HSE06 predicts that K2ZnSe2 [Ibam] has a calculated band gap of 3.3 eV. Experimentally, it has a band gap of 3.4 eV (powder, diffuse reflectance).
PBEsol gives ReB2-type MnB₂ a calculated band gap of 0.0 eV. Experimentally, MnB2 (P6/mmm) has a band gap of 0 eV (a metal, no gap).
r²SCAN gives CeB₂C [No. 51] a calculated band gap of 0.0 eV.
HSE06 predicts that Hg₃GaAsSCl₄ [No. 186] has a calculated band gap of 3.6 eV.